{"compound": "Mn6Ge2CN", "space_group": "P-4m2", "method": "r2SCAN + SOC", "MCA constant [MJ/m³]": 0.17, "anisotropy energy E_ani [meV per magnetic atom]": 0.023}
{"compound": "tetragonal Ba₄O₁₀Zr₃", "space_group": "#139", "method": "DFT (r2SCAN)", "bulk-to-shear modulus ratio": 1.79, "longitudinal acoustic velocity [km s⁻¹]": 6.28, "transverse speed of sound [km s⁻¹]": 3.55, "Debye velocity [km s⁻¹]": 3.95, "Debye temperature θ_D [K]": 469, "theoretical minimum κ_L [W/(m·K)]": 1.2}
{"compound": "orthorhombic BiSbSe₃", "space_group": "#62", "method": "r2SCAN+rVV10", "n(Bi 6s) per atom summed over filled states": 2.0, "bismuth 6s band centre (filled states only, valence band top at zero) [eV]": -10.20, "n(Bi 6p) per atom summed over filled states": 2.3, "n(Sb 5s) per atom summed over filled states": 1.9, "antimony 5s band centre (filled states only, valence band top at zero) [eV]": -8.24, "n(Sb 5p) per atom summed over filled states": 2.5}
{"compound": "Mg3Mn3O4(BO3)2", "space_group": "P1", "method": "r2SCAN+U", "volume per atom [Å3/atom]": 10, "lab value": "Mg3Mn3O4(BO3)2 (P21/m): volume = 9.76 Å³/atom (diffraction)"}
{"compound": "tetragonal Al₃InLa₂Pd₄", "space_group": "#115", "method": "DFT (r2SCAN)", "average atomic basin volume of lanthanum from Bader analysis [Å3]": 22.4, "average atomic basin volume of palladium from Bader analysis [Å3]": 26.9, "average atomic basin volume of indium from Bader analysis [Å3]": 20.6, "average atomic basin volume of aluminum from Bader analysis [Å3]": 10.6}
{"compound": "Y2CoC4", "space_group": "Ibam", "method": "DFT (r2SCAN)", "maximum ρλ over the transport axes [×10⁻¹⁶ Ω m²]": 46.2, "spin polarisation of the current [%]": 47}
{"compound": "tetragonal AgCsMnSe₂", "space_group": "#119", "method": "r2SCAN+rVV10", "minimum Ag–Se interatomic distance [Å]": 2.64, "minimum Mn–Se interatomic distance [Å]": 2.64, "minimum Cs–Se interatomic distance [Å]": 3.71}
{"compound": "AgAlSiO4", "space_group": "I-4", "method": "DFT (r2SCAN)", "electron DOS mass m_de [m₀]": 0.47, "effective density of states at the conduction band edge at 300 K [cm^-3]": 8e+18, "gap to the next-higher conduction band [eV]": 4.60, "valence-band hole effective mass [m₀]": 6.2, "m_h* (DOS) [m₀]": 17, "effective density of states for holes at T = 300 K [cm^-3]": 1.8e+21}
{"compound": "monoclinic Pt₂Sc", "space_group": "#12", "method": "DFT (r2SCAN)", "position of the reflectivity dip [nm]": 400, "R at the reflectance dip [%]": 47}
{"compound": "monoclinic AlNi₂Si", "space_group": "#4", "method": "DFT (r2SCAN)", "average partial charge on nickel by Bader partitioning [e]": -1.06, "average partial charge on aluminum by Bader partitioning [e]": 2.03, "average partial charge on silicon by Bader partitioning [e]": 0.09}
{"compound": "CdCl2-type nickelous chloride", "method": "r2SCAN+U+rVV10", "Néel temperature [K]": 40, "T_ord (mean field) [K]": 73, "paramagnetic Curie–Weiss temperature [K]": 64, "magnon band width [meV]": 31, "maximum magnon velocity v_max [km s⁻¹]": 1.1, "lab value": "Néel temperature = 50 K (hexagonal magnetic-ion lattice), Curie-Weiss temperature = 67 K (magnetic susceptibility)"}
{"compound": "triclinic CrNO₅Ta₂", "space_group": "#1", "method": "r2SCAN+U", "elastic constant C24 [GPa]": -0.7, "elastic constant C25 [GPa]": -0.5, "elastic constant C26 [GPa]": -2.0, "elastic constant C34 [GPa]": -0.2, "elastic constant C35 [GPa]": -3.9, "elastic constant C36 [GPa]": 2.4}